Calculated properties

We ran hybrid DFT (HSE06) on tetragonal Ba3Hf2O7 in I4/mmm (temperature: 300) and found that its lattice thermal conductivity in its best direction at 300 K by the Boltzmann equation in HSE06 is 4.16 W/(m K), its mean lattice thermal conductivity with one isotope of each element at 300 K by the Boltzmann equation in HSE06 is 3.52 W/(m K), its share of the heat-carrying phonons' scattering that is by four-phonon collisions at 300 K by the Boltzmann equation in HSE06 is 19.8 %, its free path beyond which half of the heat is carried at 300 K by the Boltzmann equation in HSE06 is 9.5 nm, its lattice thermal conductivity along a at 300 K by the Boltzmann equation in HSE06 is 4.16 W/(m K) and its lattice thermal conductivity along b at 300 K by the Boltzmann equation in HSE06 is 4.16 W/(m K).
When cubic CaRh3C in Pm-3m is calculated with DFT-LDA, the repulsion by spin fluctuations μₛ is 0.28.
We ran DFT (r2SCAN) on orthorhombic MnFe4 in Fmmm and found that its bulk modulus is 110 GPa.
When tetragonal PrFeGe3 in I4mm is calculated with DFT (r2SCAN), the bulk modulus is 86 GPa.
When arsenopyrite-type RuSbTe is calculated with r²SCAN+rVV10, the theoretical band gap is 0.71 eV. In experiments on it, the band gap is 0.5 eV (thermal gap, from data above 500 K, resistivity vs temperature).
We ran r²SCAN+rVV10 on rhombohedral IrTe6Cl3 in R-3c and found that its lattice thermal conductivity in its best direction at 300 K by the Boltzmann equation in r2SCAN is 3.08 W/(m K).
We ran HSE06+D3 on orthorhombic Ag2GeSeS2 in Cmc2_1 and found that its magnetic moment is 0.00 μB/atom.
We ran DFT (r2SCAN) on CoAl2Si2 in C2/m and found that its formation energy is -0.21 eV/atom.
We ran Boltzmann equation in the hybrid HSE06, with Dy's mass set to 120 on Dy2Sn2O7 in Fd-3m (temperature: 300, grain: 20, mass of: Dy, mass: 120.0) and found that its mean lattice thermal conductivity in grains of 20 nm at 300 K by the Boltzmann equation in HSE06, with one element's mass changed is 1.65 W/(m K).
When Ti4Ta3Ni in Im-3m is calculated with r²SCAN, from the Fermi surface, the mean plasma frequency is 5.21 eV.
We ran the bands' velocities (r²SCAN, with PBEsol's spin-orbit correction) on CuAl2-type Ta2Ni in I4/mcm (spin-orbit: if heavy) and found that its plasma energy in r2SCAN, with any correction for spin-orbit coupling is 3.71 eV.
When tetragonal Fe4Ni5 in I4/mmm is calculated with r²SCAN+DMFT at 600 K with a fixed double counting, paramagnetic, with an assumed rate for phonons, the resistivity at 600 K by DMFT is 86 μΩ cm and the Seebeck coefficient at 600 K by DMFT is 3 μV/K.
We ran DFT (r2SCAN) on orthorhombic Sc3S4 in Cmmm and found that its density is 3.13 g/cm³, its energy above competing phases is 6 meV/atom, its cohesive energy is 5.63 eV/atom and its states at Fermi level is 0.26 per eV per atom.
When the orthorhombic ZnAlON(010) surface in Pca2_1 is calculated with DFT (r2SCAN), the ionization potential is 5.77 eV.
When monoclinic SiSeS in P2_1/c is calculated with r²SCAN+rVV10, the shear modulus is 9 GPa and the Young's modulus is 24 GPa.
When tetragonal Cu2InBSe4 in I-4 is calculated with DFT (r2SCAN) (remark: without LO-TO splitting), the highest zone-center phonon is 519 cm-1.
We ran r²SCAN with independent particles and HSE06's gap, where absorption reaches 1 per μm on orthorhombic BaAg6O4 in Pnna (remark: 0.34 eV above the gap) and found that its photon energy at which absorption reaches 1 per μm is 2.42 eV.
We ran hybrid DFT (HSE06) on monoclinic ScMo2O6 in P2_1/c and found that its theoretical least direct gap is 1.19 eV, its density is 5.43 g/cm³ and its energy above competing phases is 49 meV/atom.
We ran r²SCAN+rVV10 on beta-NaFeO2-type zinc germanium nitride and found that its volume is 11.3 Å³/atom. As measured, it has a volume of 11.40 Å³/atom (diffraction).
When rhombohedral KYO2 in R-3m is calculated with DFT (r2SCAN), the theoretical band gap is 4.55 eV.
When AgCu2TaS4 in P-42m is calculated with HSE06, on the structure from r²SCANh, of the electrons alone, at long wavelengths, the refractive index in HSE06 is 2.189 and the birefringence in HSE06 is 0.084.
We ran hybrid DFT (HSE06) on monoclinic HfGe2O6 in C2/c and found that its magnetic moment is 0.00 μB/atom.
We ran r²SCAN+rVV10 on the trigonal ordered HgTe0.8S0.2(11-21) surface in P3m1 and found that its surface energy is 0.22 J/m2.
We ran Boltzmann equation in r²SCAN on tetragonal AgInSnS4 in P4_122 (temperature: 300, grain: 20) and found that its mean lattice thermal conductivity at 300 K by the Boltzmann equation in r2SCAN is 2.08 W/(m K), its lattice thermal conductivity in its worst direction at 300 K by the Boltzmann equation in r2SCAN is 2.01 W/(m K), its ratio of the best direction's lattice thermal conductivity to the worst's at 300 K by the Boltzmann equation in r2SCAN is 1.11, its mean width of the phonons, as a share of their frequency, at 300 K by the Boltzmann equation in r2SCAN is 3.00 %, its share of the lattice thermal conductivity that is tunnelling between modes at 300 K by the Boltzmann equation in r2SCAN is 12.29 % and its mean lattice thermal conductivity in r2SCAN at 300 K in grains of 20 nm is 0.892 W/(m K).
When 3R-copper gallium oxide is calculated with DFT (r2SCAN), the magnetic moment is 0.00 μB/atom.
When triclinic In3AsSe6 in P-1 is calculated with strained cells' levels (r²SCAN, without spin-orbit coupling), the electrons' deformation potential is 1.1 eV.
When monoclinic Cu3AsSe2S2 in C2 is calculated with DFT (r2SCAN), the density is 5.14 g/cm³, the energy above competing phases is 24 meV/atom and the cohesive energy is 3.42 eV/atom.
We ran DFT (r2SCAN) on monoclinic Pr2CuSi2 in C2/m and found that its formation energy is -0.70 eV/atom.
We ran DFT (r2SCAN) on hexagonal ZrFe3Si2 in P6/mmm (spin polarisation off) and found that its formation energy is -0.26 eV/atom.
We ran DFT (r2SCAN) on the rhombohedral Li4YAs2(0001) surface in R-3m and found that its work function is 1.97 eV.
We ran hybrid DFT (HSE06) on monoclinic Ba8In8O19 in Cm and found that its volume is 17.3 Å³/atom.
We ran DFT (r2SCAN) on ScGaO3 in Pnma (temperature: 300) and found that its lattice thermal conductivity in its best direction at 300 K by the Boltzmann equation in r2SCAN is 5.47 W/(m K), its mean lattice thermal conductivity with one isotope of each element at 300 K by the Boltzmann equation in r2SCAN is 5.02 W/(m K), its share of the heat-carrying phonons' scattering that is by four-phonon collisions at 300 K by the Boltzmann equation in r2SCAN is 9.8 %, its free path beyond which half of the heat is carried at 300 K by the Boltzmann equation in r2SCAN is 19.0 nm, its lattice thermal conductivity along a at 300 K by the Boltzmann equation in r2SCAN is 5.47 W/(m K) and its lattice thermal conductivity along b at 300 K by the Boltzmann equation in r2SCAN is 4.70 W/(m K).